Calculated properties

Formula & Space group & Case & Functional & Remark & Result & observed \\
\hline
ordered Cd₀.₅Zn₀.₅Cl₂ & #12 & - & PET-OMAD-S+D3(BJ) (machine-learned potential) & - & average volume per atom 22 A^3/atom & - \\
C₂SiTi₃ & #194 & point defect V_C⁰, 48-site supercell & DFT (PBEsol) & - & electronic density of states near the Fermi level (within about 0.4 eV) 0.344 states/eV per atom & - \\
AlLaLi₂ & #225 & point defect La_Al⁰, supercell size: 32 atoms, reference: pure elements & DFT (PBE) & - & E_f 2.4 eV & - \\
(001)-oriented rocksalt zirconium nitride surface & #225 & slab thickness = 6.8 Å & rev-vdW-DF2 & - & WF 2.7 eV & ZrN (Fm-3m): work function 3.9 eV \\
CuPdSn₂ & #58 & - & DFT (PBEsol) & - & average volume per atom 19 A^3/atom & - \\
L12 Ga₃Lu & - & - & rSCAN & doubtful: the k-mesh, or the interpolation on it, may be too coarse & electronic density of states near the Fermi level (within about 0.4 eV) 0.331 states/eV per atom & - \\
Mo₂OP₂ & #166 & - & PET-MAD-S 1.6 (machine-learned potential) & without LO-TO splitting & ω_max(Γ) 625 cm^-1 & - \\
GeSSnTe & #38 & two-dimensional (2D) nanosheet, 1 layer thick & rev-vdW-DF2 & - & cleavage energy E_cl 0.5 J m-2 & - \\
(010)-oriented γ-aluminum hydride surface & - & slab thickness = 11.1 Å & r2SCAN meta-GGA & doubtful: it includes the strain energy of another functional's geometry & surface formation energy 0.5 J m-2 & - \\
Be₂S₄SeZn₃ & #160 & point defect Se_S⁰ (site 2 of 4), supercell size: 40 atoms, reference: pure elements & r2SCAN meta-GGA & - & E_f 0.6 eV & - \\
Ca3P2O8 & R-3m & - & DFT (PBE) & - & average volume per atom 12 A^3/atom & volume 11.42 Å³/atom (diffraction) \\
Cd₃Mg₂O₆Zn & #12 & - & DFT (PBE) & - & calculated band gap 0.6 eV & - \\
CdSnO₃ (cadmium metastannate) & #12 & point defect N_O (next to 3 Cd and 1 Sn), N doping level: 16.7% & DFT (PBEsol) & - & total magnetization of the cell 1 μ_B & - \\
Se₄SnTi & #11 & two-dimensional (2D) nanosheet, layer count 2 & PBE+D3(BJ) & - & cleavage energy E_cl 0.4 J m-2 & - \\
Al₄AsIn₄P₄Sb₃ & #8 & - & SevenNet-l3i5 (machine-learned potential) & - & bulk modulus 54 GPa & - \\
wurtzite MgTe & P63mc & (10-10) surface, 15.8 Å film & SCAN & - & E_vac − E_VBM 6.1 eV & - \\
(10-10)-oriented AuGaZn surface & #189 & slab thickness = 6.3 Å & r2SCAN meta-GGA & - & electronic density of states near the Fermi level (within about 0.2 eV) 0.387 states/eV per atom & - \\
KS₂Sb & #15 & point defect V_Sb⁰, 32-site supercell & SCAN & - & calculated widest gap in the density of states around E_F 1.765 eV; calculated energy gap between occupied and unoccupied states 0.000 eV & undoped KS2Sb (C2/c): band gap 1.67 eV (polycrystal, 300 K, database entry flagged as not calculated) \\
Cr₂In & #139 & - & DFT (PBEsol) & - & electronic density of states near the Fermi level (within about 0.2 eV) 0.905 states/eV per atom; average band velocity magnitude at E_F 2.878 10⁵ m/s & - \\
hcp copper & #194 & point defect V_Cu⁰, biaxially strained by +2% in the (0001) plane, supercell of 36 atoms, pure-element chemical potentials & r2SCAN meta-GGA & doubtful: it includes the strain energy of another functional's geometry & E_f 1.1 eV & Cu (Fm-3m): vacancy formation energy 1.26 eV (by positron annihilation) \\
CrOCl (chromium(III) oxychloride) & - & point defect Se_Cl in a sheet, Se doping level: 25% & HSE06 hybrid DFT & doubtful & calculated widest gap in the density of states around E_F 1.621 eV; calculated energy gap between occupied and unoccupied states 1.621 eV; total magnetization of the cell 11 μ_B; largest local magnetic moment (spin contribution) 2.915 μ_B & - \\
Al₂NiRu & #123 & - & SevenNet-l3i5 (machine-learned potential) & - & ΔE_f -0.7 eV/atom & - \\
CoFe₂Ni & #123 & - & EAM (force field) & - & modulus of rigidity (Hill average) 46.41 GPa; Hill-averaged Young's modulus 125.4 GPa; c11 252.0 GPa; c12 39.62 GPa; c13 128.3 GPa; c33 167.2 GPa & - \\
NbO₄Ti & #119 & point defect Zr_Ti, sublattice concentration 1/5 & r2SCAN meta-GGA & doubtful & electronic density of states near the Fermi level (within about 0.4 eV) 0.326 states/eV per atom; spin polarization P close to the Fermi level 61.78 % & - \\